Task: estimate the PET-OMat-S (machine-learned potential) result for PbCdTe2 (space group Pmc21).
Answer: minimum optical phonon frequency ω_min at the Γ point (imaginary modes negative) 15.38 cm^-1

Q: What does PET-OMAD-S+D3(BJ) (machine-learned potential) give for Bi4Sb2S3 (space group P-3m1) (remark: without LO-TO splitting)?
A: The highest optical phonon frequency at Γ is 228 cm^-1.

Task: estimate the DFT-r2SCAN result for B4NP2As (space group Cm).
Answer: minimum optical phonon frequency ω_min at the Γ point (imaginary modes negative) 95.51 cm^-1

Task: estimate the DFT-PBEsol result for Mg₂AlIn₃O₈ (space group R3̄m).
Answer: formation enthalpy -2.16 eV/atom

Task: estimate the DFT-r2SCAN result for Pd6Cu2AuZn3 (space group Cmmm).
Answer: B0 164 GPa

Q: What does DFT-r2SCAN give for wurtzite MgTe (-0.75% equibiaxial strain in (0001))?
A: The a-axis lattice constant is 4.539 Å, the unit cell dimension c is 7.495 Å, the density ρ is 3.773 g/cm³, the average distance from each atom to its closest neighbor is 2.786 Å, the minimum first-shell distance around Te is 2.786 Å and the longest Te–neighbour distance in the first coordination sphere is 2.800 Å.
When unstrained MgTe (P63mc) is measured, a = 4.54, c = 7.395 Å. When unstrained MgTe (wurtzite, P63mc) is measured, the density is 3.86 g/cm³ (calculated density).

Q: What does PET-OMAD-S+D3(BJ) (machine-learned potential) give for chalcopyrite AgGaSe₂ (space group I4̄2d) ([110] axis strained by +2.4%, remaining dimensions unchanged)?
A: The strain energy per atom is 4.115 meV atom⁻¹ and the axial stress under uniaxial loading (tensile positive) is 2.234 GPa.

Q: What does DFT-PBEsol give for SrCO₃ (space group R3m) ([11̄00] axis strained by +2%, remaining dimensions unchanged)?
A: The computed electronic band gap is 4.38 eV.

Task: estimate the DFT-PBEsol result for Ti₃Ni₂PdGe₃ (space group Amm2).
Answer: electronic density of states near the Fermi level (within about 0.4 eV) 0.686 states/eV per atom, G_VRH 81.81 GPa, Young's modulus E in the Hill approximation 212.0 GPa, ω_max(Γ) of the simulation cell 300.0 cm^-1, mixing enthalpy with respect to P6̄2m TiPdGe and P6̄2m TiNiGe 3.762 meV atom⁻¹ and ν_VRH 0.296

Task: estimate the DFT-r2SCAN result for rock-salt TiC (ε_[110] = +0.5%, uniaxial).
Answer: minimum optical phonon frequency ω_min at the Γ point (imaginary modes negative) 504.3 cm^-1

Q: What does PET-OMat-S (machine-learned potential) give for Co₂AlSi₂ (space group P3̄m1)?
A: The cell volume per atom is 12.5 Å3/atom.

Task: estimate the HSE06+BSE result for wurtzite AlN (space group P63mc) (-2% uniaxial strain along [0001]).
Answer: index of refraction at 589 nm (excitons included) 2.219
When unstrained AlN (wurtzite, P63mc) is measured, the refractive index is 2.15 (300 K, infrared).

Q: What does DFT-PBEsol give for Nb₃Pd₂ (space group I4/mmm) (under biaxial strain of +3% in the (001) plane, other dimensions fixed) (remark: without LO-TO splitting)?
A: The highest optical phonon frequency at Γ is 217 cm^-1.

Q: What does DFT-HSE06 give for Pb₆STe₅ (space group P3̄m1)?
A: The computed electronic band gap is 1.07 eV.

Task: estimate the OFR2 result for TaNiAl (space group P6̄m2).
Answer: cell volume per atom 14.2 Å3/atom

Task: estimate the PBEsol on HSE06 bands with spin–orbit coupling result for AgAlO2 (space group P63/mmc) (+1.12% shear strain between [11-20] and [0001]).
Answer: directionally averaged electron mobility at 300 K 101.1 cm²/Vs

Task: estimate the DFT-PBEsol result for L12 Pd₃Ag (-0.75% equibiaxial strain in (001)).
Answer: minimum optical phonon frequency ω_min at the Γ point (imaginary modes negative) 145.2 cm^-1

Q: What does HISS+SOC give for AgSbO₃ (space group C2/m)?
A: The computed electronic band gap is 2.86 eV.
Experiment gives AgSbO3 (phase not stated) a band gap of 2.58 eV.

Task: estimate the DFT-HSE06 result for Sc2HfInC (space group P4/mmm) (+1.5% uniaxial strain along [110]).
Answer: computed electronic band gap 0.00 eV

Q: What does OFR2 give for Zr₂AgAl (space group P4/mmm)?
A: The cell volume per atom is 19.0 Å3/atom.

Task: estimate the DD-RSH-CAM result for BaMgS2 (space group Cmcm).
Answer: computed lowest direct bandgap 4.091 eV

Task: estimate the DFT-r2SCAN result for In₂GaAlN₄ (space group R3m).
Answer: cell volume per atom 13.2 Å3/atom

Task: estimate the PET-MAD-S 1.6 (machine-learned potential) result for Al₅P₂Sb₃ (space group I4̄m2) (remark: without LO-TO splitting).
Answer: highest optical phonon frequency at Γ 407 cm^-1

Q: What does N12 give for cuprite (Cu₂O)?
A: The cell volume per atom is 12.8 Å3/atom.
Experiment gives Cu2O (Pn-3m) a volume of 12.97 Å³/atom (diffraction).